Simulation summary

Crystal & Symmetry & System & Method & Volume per atom [Å^3/atom] & experiment \\
\hline
TiSn2O6 (titanium tin oxide) & P-31m & - & rigid-ion Morse (force field) & 11.3 & - \\
Cs2Ac2SeS3 & Pm & +1.6% uniaxial strain along [100] & PET-MAD-S 1.6 (machine-learned potential) & 35.5 & - \\
ZnTl2 & I4/mcm & - & DFT (PBEsol) & 23.8 & - \\
La2Pd4Pt3AuAg2 & Pm & - & DFT (r2SCAN) & 18.7 & - \\
FrBrCl & C2/m & - & DFT (r2SCAN) & 43.9 & - \\
intermetallic Ti2Pt2InBi & I-42d & - & PET-MAD-S 1.6+D3(BJ) (machine-learned potential) & 20.1 & - \\
ordered PbSi1.5Ge2.5 & R3m & - & PET-OMAD-S (machine-learned potential) & 25.0 & - \\
intermetallic NbFe2In & Fm-3m & +2% biaxial strain in the (110) plane & revTPSS & 14.3 & - \\
ordered Ta0.25Nb0.75B & Cm & - & r2SCAN+SOC & 11.4 & - \\
MgPSe & Pmn2_1 & - & vdW-DF2 & 23.0 & - \\
SrBa2Br5Cl & Cm & - & DFT (r2SCAN) & 36.0 & - \\
ordered Hf1.5Ti0.5Rh & P4mm & -0.75% biaxial strain in the (001) plane & DFT (r2SCAN) & 17.6 & - \\
Ti4ZnInC2 (titanium zinc indium carbide) & P-6m2 & - & DFT (r2SCAN) & 14.4 & - \\
LiCuP2 (lithium copper phosphide) & C2/m & - & r2SCAN-L & 17.7 & - \\
boron monophosphide & P-6m2 & - & rVV10 & 16.6 & BP (F-43m): volume = 11.68 Å³/atom (diffraction) \\
Sn2As2Te5 & Cm & - & DFT (r2SCAN) & 31.7 & - \\
Cd2HgSe3 (cadmium mercury selenide) & Cc & +1.5% biaxial strain in the (001) plane & HSEsol & 28.5 & - \\
ScInGa2N4 & R-3m & - & PET-OMAD-S (machine-learned potential) & 10.6 & - \\
In2AlAsSb2 & I-4m2 & - & PET-OMat-S (machine-learned potential) & 32.0 & - \\
Ta3N2 (tantalum nitride) & R-3c & - & DFT (PBEsol) & 12.1 & - \\
KMgCuSe2 (potassium magnesium copper selenide) & P2/c & at 2 GPa & r2SCAN+SOC & 24.1 & - \\
Ba3TiSn2O9 (barium titanium tin oxide) & P-3m1 & - & SevenNet-l3i5 (machine-learned potential) & 14.1 & - \\
VHf2WC4 (vanadium hafnium tungsten carbide) & Pmmm & - & MACE-MPA-0 (machine-learned potential) & 11.1 & - \\
intermetallic CaPdAl6 & P4/mmm & -1.6% biaxial strain in the (001) plane & HISS & 19.0 & - \\
zinc(II) selenide & P4_2/mnm & - & DFT (PBEsol) & 23.5 & ZnSe (F-43m): volume = 22.76 Å³/atom (diffraction) \\
LaFBr2 & P6_3/mmc & - & r2SCAN+D3(BJ) & 26.9 & - \\
WMo2S5Te & P3m1 & -0.5% biaxial strain in the (0001) plane & HSE06+D3(BJ) & 17.3 & - \\
intermetallic Pd3Ag & C2/m & - & HSEsol & 15.0 & - \\
ReCoB2 & Amm2 & - & TM & 8.9 & - \\
ordered Sn0.25Ge0.75 & R3m & - & SevenNet-l3i5 (machine-learned potential) & 26.3 & - \\
intermetallic Rh4TiAl5 & P4/mmm & - & PET-OMat-S (machine-learned potential) & 14.1 & - \\
ordered GaTe0.5Se0.5 & R3m & - & HSE06+D3 & 28.5 & - \\